First-principles data

yttrium gallium oxide (Y3GaO6) in Cmc2_1, at 10 GPa; HSE06; calculated band gap 5.6 eV; vs measured: Y3GaO6 (Cmc21) at ambient pressure: band gap 5.49 eV (powder, UV-visible absorption)
lithium tungsten fluoride (Li2WF6) in P312; PBEsol; calculated band gap 0.0 eV
magnesium lead tin selenide (MgPb2Sn2Se5) in R3m; HSE06; calculated band gap 0.3 eV
yttrium nickel aluminum germanide (Y2Ni4AlGe3) in P-4m2, -3% uniaxial strain along [100]; HSE06; calculated band gap 0.0 eV
Mn13Fe3 in Amm2, -1.2% biaxial strain in the (100) plane; PBEsol (remark: doubtful); calculated band gap 0.0 eV
ThCr2Si2-type BaCu2S2; GW (G₀W₀@PBE); calculated band gap 0.9 eV; vs measured: BaCu2S2 (phase not stated): band gap 2.3 eV
Cd2HgS2Se in Imm2; PBE0@PBE; calculated band gap 1.8 eV
hafnium manganese arsenide (HfMn2As2) in I4/mmm, +1% biaxial strain in the (110) plane, other dimensions held; HSE06; calculated band gap 0.0 eV